Crystal	Symmetry	Case	lab value	Functional	Remark	Highest-frequency Γ mode without LO–TO splitting [cm-1]
wolframite-type MgWO4	-	-	highest zone-centre phonon = 916.8 cm⁻¹ (wolframite, highest Raman-active mode (Ag); infrared modes not listed, Raman spectroscopy)	MS2	without LO-TO splitting	920
hexagonal MgB2	-	-	-	SCAN	without LO-TO splitting	702
zircon-type ScPO4	I41/amd	-	-	PBE0	without LO-TO splitting	1098
B1 NaBr	-	-	NaBr (Fm-3m): highest zone-centre phonon = 135 cm⁻¹ (film, far-infrared transmission)	r2SCAN0	without LO-TO splitting	138
spinel HgCr2S4	-	-	-	r2SCAN+D4	without LO-TO splitting	389
cubic GaSb	-	-	highest zone-centre phonon = 225.6 cm⁻¹ (zinc blende, Raman scattering)	rev-vdW-DF2	without LO-TO splitting	212
Be	P63/mmc	-	-	vdW-DF-cx	without LO-TO splitting	691
zinc blende ZnS	F-43m	-	highest zone-centre phonon = 276.9 cm⁻¹ (inelastic neutron scattering at room temperature)	LAK	without LO-TO splitting	270
diamond cubic Si	-	-	highest zone-centre phonon = 520 cm⁻¹ (diamond cubic, single crystal, micro-Raman)	PBE+D3	without LO-TO splitting	517
ilmenite NiTiO3	-	-	highest zone-centre phonon = 705 cm⁻¹ (powder, Raman spectroscopy)	rev-vdW-DF2	without LO-TO splitting	654
c-ZrO2	-	-	ZrO2 (monoclinic, P21/c): highest zone-centre phonon = 757 cm⁻¹ (highest Raman-active mode, Raman spectroscopy)	HSEsol	without LO-TO splitting	592
sphalerite ZnTe	-	-	highest zone-centre phonon = 176.8 cm⁻¹ (inelastic neutron scattering at room temperature)	LAK	without LO-TO splitting	171
geikielite (MgTiO3)	R-3	-	highest zone-centre phonon = 714 cm⁻¹ (powder, 293 K, Raman spectroscopy)	r2SCAN, harmonic	without LO-TO splitting	717
chalcopyrite ZnSnP2	-	-	-	optB86b-vdW	without LO-TO splitting	345
α-Sn	Fd-3m	-	Sn (diamond cubic (alpha-Sn), Fd-3m): highest zone-centre phonon = 198 cm⁻¹ (film, 300 K, Raman spectroscopy)	r2SCAN+D4	without LO-TO splitting	191
CsCl-type CsBr	Pm-3m	-	highest zone-centre phonon = 76.39 cm⁻¹ (measured phonon dispersion)	rVV10	without LO-TO splitting	77
scheelite-type CaMoO4	I41/a	-	highest zone-centre phonon = 877 cm⁻¹ (Raman spectroscopy)	revPBE	without LO-TO splitting	857
KLuW2O8	C2/c	-	-	vdW-DF2	without LO-TO splitting	875
AlSb	F-43m	-	highest zone-centre phonon = 319 cm⁻¹ (infrared reststrahlen reflectivity)	revPBE+D3	without LO-TO splitting	324
AlN	F-43m	-	AlN (F-43m): highest zone-centre phonon = 646 cm⁻¹ (film, infrared spectroscopic ellipsometry)	r²SCAN	without LO-TO splitting	664
rock salt CaO	Fm-3m	-	highest zone-centre phonon = 311 cm⁻¹	PET-OMat, harmonic, on a structure that the potential relaxed and DFT didn't	without LO-TO splitting	256
tetragonal NdVO4	-	-	highest zone-centre phonon = 871 cm⁻¹ (zircon, single crystal, 298 K, A1g, highest Raman-active mode)	revTPSS	without LO-TO splitting	873
β-MnS	F-43m	-	MnS (rock salt, Fm-3m): highest zone-centre phonon = 185 cm⁻¹ (infrared reflectance)	GGA-PBE	without LO-TO splitting	284
NaCl-type TmTe	-	4f electrons not frozen in the core	zone-centre TO phonon = 115 cm⁻¹ (IR reflectivity)	PBE+U	without LO-TO splitting	100